Simulation summary

Al₂PAs (P4̄m2)
functional: PBEsol
hole effective mass (harmonic mean over directions): 0.290 m_e
G_VRH: 42.45 GPa
Young's modulus E in the Hill approximation: 108.1 GPa
elastic constant C11: 144.8 GPa
elastic constant C12: 33.64 GPa

Li₆BiAs (lithium bismuth arsenide) (P4/mmm)
functional: LDA
Debye temperature from elastic constants: 359.8 K

zinc monosulfide (F4̄3m), at 12 GPa
functional: PBEsol
mean atomic volume: 17.1 Å^3/atom
expt.: ZnS (F-43m) at ambient pressure: volume 19.84 Å³/atom (diffraction)

chalcopyrite silver gallium disulfide (I4̄2d), at 4 GPa
functional: HSE06
calculated direct band gap: 2.353 eV
expt.: AgGaS2 (I-42d) at ambient pressure: band gap 2.76 eV (298 K)

CuGe₂SnO₅ (P3m1), +1.5% equibiaxial strain in (0001)
functional: rev-vdW-DF2
mean atomic volume: 14.9 Å^3/atom

intermetallic SrYMg₄ (P6₃mc)
functional: PET-OMat-S (machine-learned potential)
bulk modulus B: 33 GPa

K2O (Fm-3m)
functional: LDA
remark: without LO-TO splitting
highest Γ-point phonon frequency: 233 cm-1

IrPtNi₂Si₄ (iridium platinum nickel silicide) (Pm), under uniaxial strain of +0.5% in the [001] direction
functional: r²SCAN
average DOS within approximately ±0.2 eV of the Fermi level: 0.259 states/eV per atom
E(ε) − E(0): 0.239 meV per atom
longitudinal stress in uniaxial tension (+) or compression (−): 1.041 GPa

lithium metagallate (P6₃/mmc)
functional: LDA
remark: without LO-TO splitting
highest Γ-point phonon frequency: 971 cm-1

Ga3B2P3Sb2 (R3m)
functional: PET-OMAD-S (machine-learned potential)
G_VRH: 39.69 GPa
Young's modulus E in the Hill approximation: 102.8 GPa
elastic constant C11: 133.1 GPa
elastic constant C12: 56.65 GPa
elastic constant C13: 48.00 GPa
elastic constant C33: 184.2 GPa

YSc₂N₃ (yttrium scandium nitride) (P4/mmm)
functional: BLYP
remark: doubtful: the gap is so narrow that the bands may be crossed or inverted
calculated direct band gap: 0.134 eV

Sr2AlNbO6 (P4/mmm), -0.8% biaxial strain in the (001) plane
functional: optB88-vdW
mean atomic volume: 12.2 Å^3/atom